Compound & Symmetry & lab value & Functional & Result \\
\hline
V₂Ba₃S₈ & R3̄m, #166 & - & hybrid DFT (HSE06) & calculated direct band gap 2.38 eV \\
pyrite-type RuS₂ & Pa3̄, #205 & smallest direct gap = 1.85 eV & hybrid DFT (HSE06) & calculated direct band gap 2.11 eV \\
La4O4Se3 & Amm2 & band gap = 1.9 eV (powder, diffuse reflectance), density = 6.18 g/cm³ (X-ray density) & HSEsol & calculated direct band gap 2.37 eV; calculated electronic band gap Eg with SOC included 2.33 eV; ρ 6.32 g/cm3; ΔE vs. competing phases -34 meV per atom \\
ordered Sc₀.₂₅Al₀.₇₅N & Amm2, #38 & - & hybrid DFT (HSE06) & calculated direct band gap 4.38 eV \\